Computed values

Task: estimate the GGA-PBE result for As$_{3}$InK$_{6}$ (space group P2$_{1}$/m) (remark: doubtful: the gap is so narrow that the bands may be inverted).
Answer: directionally averaged hole effective mass (harmonic mean) 1.708 mₑ

Q: What does DFT-LDA give for a 2D sheet of monoclinic InSe (2-layer slab)?
A: The directionally averaged hole effective mass (harmonic mean) is 3.334 mₑ.

Q: What does GGA-PBEsol give for BeAlGaO4 (space group P21/m)?
A: The directionally averaged hole effective mass (harmonic mean) is 2.574 mₑ.

Q: What does GGA-PBE give for Cu$_{3}$In$_{2}$O$_{6}$Sc (space group C2/m) (remark: doubtful)?
A: The directionally averaged hole effective mass (harmonic mean) is 3.176 mₑ.

Q: What does GGA-PBE give for Pb$_{3}$Pt$_{4}$SnTi$_{4}$ (space group P$\bar{4}$3m)?
A: The directionally averaged hole effective mass (harmonic mean) is 0.676 mₑ.

Q: What does SCAN give for Al$_{2}$NbO$_{8}$Ta (space group Cm)?
A: The directionally averaged hole effective mass (harmonic mean) is 2.788 mₑ.

Q: What does AM05 give for Ge$_{2}$O$_{8}$SiSn (space group P$\bar{1}$)?
A: The directionally averaged hole effective mass (harmonic mean) is 1.373 mₑ.

Q: What does PBE+D3(BJ) give for a 2D sheet of S$_{5}$SeSn$_{3}$ (space group Cm) (1L)?
A: The directionally averaged hole effective mass (harmonic mean) is 0.444 mₑ.

Q: What does r2SCAN+rVV10 give for S$_{7}$Sb$_{8}$Se$_{5}$ (space group Pm)?
A: The directionally averaged hole effective mass (harmonic mean) is 0.674 mₑ.

Q: What does DFT-LDA give for a 2D sheet of SSeSn?
A: The directionally averaged hole effective mass (harmonic mean) is 0.379 mₑ.

Q: What does PBE+D3 give for Cd$_{4}$MgO$_{6}$Zn (space group Cm) (remark: doubtful: the cell isn't fully relaxed)?
A: The directionally averaged hole effective mass (harmonic mean) is 0.211 mₑ and the alloy formation enthalpy from the Cm parent compounds MgZn$_{5}$O$_{6}$ and MgCd$_{5}$O$_{6}$ is 4.519 meV atom⁻¹.

Q: What does GGA-PBEsol give for Al$_{2}$LaLu$_{5}$O$_{12}$ (space group Cm) (remark: doubtful)?
A: The directionally averaged hole effective mass (harmonic mean) is 2.085 mₑ.

Q: What does rev-vdW-DF2 give for GaInN$_{4}$Sc$_{2}$ (space group Pmm2) (remark: doubtful)?
A: The directionally averaged hole effective mass (harmonic mean) is 0.566 mₑ.

Q: What does GGA-PBEsol give for LiNa$_{3}$Nb$_{4}$O$_{12}$ (space group R3) (remark: doubtful)?
A: The directionally averaged hole effective mass (harmonic mean) is 3.457 mₑ.

Q: What does PBE+D3(BJ) give for S$_{3}$Se$_{5}$Sn$_{4}$ (space group Cm)?
A: The directionally averaged hole effective mass (harmonic mean) is 0.764 mₑ.

Task: estimate the r2SCAN meta-GGA result for CdHgMgTe$_{3}$ (space group Imm2).
Answer: directionally averaged hole effective mass (harmonic mean) 0.223 mₑ

Task: estimate the PBEsol+D3(BJ) result for AlGa$_{2}$In$_{3}$Se$_{6}$ (space group Cm) (remark: doubtful: it relaxed to a cell whose proportions differ from the given one's by over 8%).
Answer: directionally averaged hole effective mass (harmonic mean) 0.281 mₑ

Q: What does rev-vdW-DF2 give for a two-dimensional crystal of CdTeMoO6 (space group P-421m) (1-layer) (remark: doubtful)?
A: The directionally averaged hole effective mass (harmonic mean) is 2.401 mₑ.

Task: estimate the GGA-PBEsol result for AlGaS$_{3}$ (space group C2/m) (remark: doubtful).
Answer: directionally averaged hole effective mass (harmonic mean) 0.887 mₑ

Task: estimate the GLLB-SC result for a 2D sheet of 2H-MoTe$_{2}$ (space group P6$_{3}$/mmc) (1L).
Answer: directionally averaged hole effective mass (harmonic mean) 0.632 mₑ

Task: estimate the PBE+D3(BJ) result for S$_{2}$W (space group P6$_{3}$/mmc).
Answer: directionally averaged hole effective mass (harmonic mean) 0.628 mₑ
In the lab, S2W (single layer, P63/mmc) shows a hole mass of 0.39 m_e (monolayer, film, 300 K, parabolic fit of ARPES bands).

Q: What does GGA-PBE give for a 2D sheet of MoO$_{8}$TaV?
A: The directionally averaged hole effective mass (harmonic mean) is 5.087 mₑ and the E$_{mix}$ (reference: V$_{2}$MoO$_{8}$ and Ta$_{2}$MoO$_{8}$ sheets of the same type) is 5.266 meV atom⁻¹.

Q: What does GGA-PBEsol give for AlGaN$_{8}$Sc$_{4}$Y$_{2}$ (space group Fmmm)?
A: The directionally averaged hole effective mass (harmonic mean) is 0.355 mₑ and the alloy formation enthalpy from the Pmmm parent compounds Sc$_{2}$YGaN$_{4}$ and Sc$_{2}$YAlN$_{4}$ is -1.997 meV atom⁻¹.

Task: estimate the PW91 result for AlO$_{3}$Sc (space group R3c).
Answer: directionally averaged hole effective mass (harmonic mean) 1.099 mₑ